[DFT-PBE] orthorhombic NbO₄Y (Cmmm, #65): theoretical lowest direct bandgap = 2.403 eV; vs experiment: NbO4Y (C2/c): optical gap = 4.3 eV (luminescence excitation spectrum)
[TPSS] monoclinic ordered Mo₀.₃₇₅W₀.₆₂₅N (C2/m, #12), -1.2% uniaxial deformation along [001]: density of electronic states g(E) within roughly 0.4 eV on either side of the Fermi level = 0.413 states/eV per atom, energy relative to the unstrained structure = 3.334 meV/atom, uniaxial stress σ (positive in tension) = -8.330 GPa
[DFT-PBE] trigonal CN₅Ta₂Zr₄ (P3m1, #156): formation enthalpy = -1.08 eV per atom
[DFT-PBE] tetragonal AuInO (P4₂22, #93): density of electronic states g(E) within roughly 0.4 eV on either side of the Fermi level = 0.232 states/eV per atom
[DFT-r2SCAN] monoclinic Al₃As₅Ga₃Sb (Cm, #8), +2% biaxial strain parallel to (001), zero out-of-plane strain: theoretical lowest direct bandgap = 0.767 eV
[PBE+D3(BJ)] SnSb (P4/mmm): V/N = 28.2 Å³/atom; vs experiment: SnSb (Fm-3m): volume = 28.79 Å³/atom (diffraction)
[PET-OMat-S (machine-learned potential)] hexagonal NZr (P6₃/mmc, #194): min. optical phonon freq. at Γ (imag. as negative) = 167.1 1/cm
[DFT-PBEsol] hexagonal close-packed Pd, ε_biax = -2% in the (101̄0) plane (remark: without LO-TO splitting): highest Γ-point phonon frequency = 236 1/cm
[SevenNet-l3i5 (machine-learned potential)] Ta2Nb2As4SbP3 (Cm), -1.5% biaxial strain in the (010) plane: energy relative to the unstrained structure = 6.056 meV/atom, mean in-plane normal stress in the tension-positive convention = -3.619 GPa
[SevenNet-0 (machine-learned potential)] orthorhombic ordered InSe₀.₅S₀.₅ (Pmn2₁, #31): V/N = 26.9 Å³/atom
[DFT-r2SCAN] Hf3ZrO8 (P-4m2) (remark: doubtful: it includes the strain energy of another functional's geometry): formation enthalpy = -3.85 eV per atom
[PBE0] orthorhombic ordered AlAs₀.₂₅Sb₀.₇₅ (Amm2, #38): theoretical energy gap = 1.83 eV
[revPBE] trigonal ordered Ga₀.₂₅Al₀.₇₅N (P3m1, #156): theoretical energy gap = 3.45 eV; vs experiment: Ga0.25Al0.75N (alloy, wurtzite, P63mc): band gap = 5.25 eV (film, 300 K, deep-UV photoluminescence)
[DFT-HSE06] tetragonal ordered In₀.₅Al₀.₅P (P4̄m2, #115), -1% uniaxial deformation along [110]: theoretical lowest direct bandgap = 2.324 eV; vs experiment: In0.5Al0.5P (zincblende random alloy, F-43m): smallest direct gap = 2.6 eV (film, low-temperature optical absorption)
[DFT-PBEsol] monoclinic B₄CoFe₃ (Pm, #6), -3.6% biaxial strain parallel to (010), zero out-of-plane strain: density of electronic states g(E) within roughly 0.2 eV on either side of the Fermi level = 0.727 states/eV per atom, spin polarisation in the vicinity of the Fermi level = -72.33 %, largest single-site spin moment (m_max) = 1.044 Bohr magnetons
[DFT-PBE] orthorhombic Si₄TaTi (F222, #22): V/N = 14.4 Å³/atom
[PET-OMat-S (machine-learned potential)] hexagonal ordered Ni₂Ge₀.₅Si₀.₅ (P6̄m2, #187), at a pressure of 3 GPa: V/N = 11.2 Å³/atom
[DFT-PBE] ScIn2GaN4 (Cmmm), +2.4% biaxial strain in the (001) plane: largest In–ligand distance in the first coordination shell = 2.349 Å, ε⊥ (normal to the (001) plane) = -2.007 %
[DFT-PBEsol] cubic ordered Cs₀.₅Li₀.₅TaO₃ (Fm3̄m, #225): V/N = 13.0 Å³/atom
[MACE-MPA-0 (machine-learned potential)] tetragonal FeO₆Pb₂Ta (P4/mmm, #123) (remark: not the ground state; without LO-TO splitting): highest Γ-point phonon frequency = 671 1/cm
[HSE06+D3(BJ)] monoclinic GeHfO₈SiSn (Cm, #8): theoretical lowest direct bandgap = 4.447 eV
[DFT-PBE] GdGaGe (P-6m2): average vF = 3.659 10⁵ m/s, largest single-site spin moment (m_max) = 6.771 Bohr magnetons
[rev-vdW-DF2] VNi3Si8 (Cmmm): theoretical energy gap = 0.00 eV
[DFT-r2SCAN] rock-salt CaTe (Fm3̄m, #225): V/N = 32.6 Å³/atom; vs experiment: volume = 31.93 Å³/atom (diffraction)
[DFT-PBE] rhombohedral C₂TaV (R3̄m, #166): V/N = 10.2 Å³/atom
[SCAN] trigonal Cu₂Pt (P3̄m1, #164), ε_biax = +0.5% in the (0001) plane: density of electronic states g(E) within roughly 0.2 eV on either side of the Fermi level = 0.354 states/eV per atom, average vF = 8.456 10⁵ m/s
[DFT-PBE] monoclinic HfMgO₃ (C2/m, #12): incompressibility = 96 GPa
[DFT-r2SCAN] ThAu (Cmcm): V/N = 26.1 Å³/atom
[DFT-PBE] NaRuO2 (R-3m), -4.5% uniaxial strain along [0001] (remark: without LO-TO splitting): highest Γ-point phonon frequency = 443 1/cm
[DFT-PBE] 2H-ScCuO2 (P63/mmc), +0.8% biaxial strain in the (0001) plane (remark: without LO-TO splitting): highest Γ-point phonon frequency = 709 1/cm
[DFT-PBEsol] hexagonal C₂InNb (P6₃mc, #186), constrained to the InVC₂ lattice: average nearest-neighbor distance ⟨dNN⟩ = 1.997 Å, average Nb-site bond length (4 nearest neighbors) = 2.012 Å
[DFT-PBE] orthorhombic CoNiPd₂ (Cmmm, #65): net magnetic moment μ = 0.84 μB per atom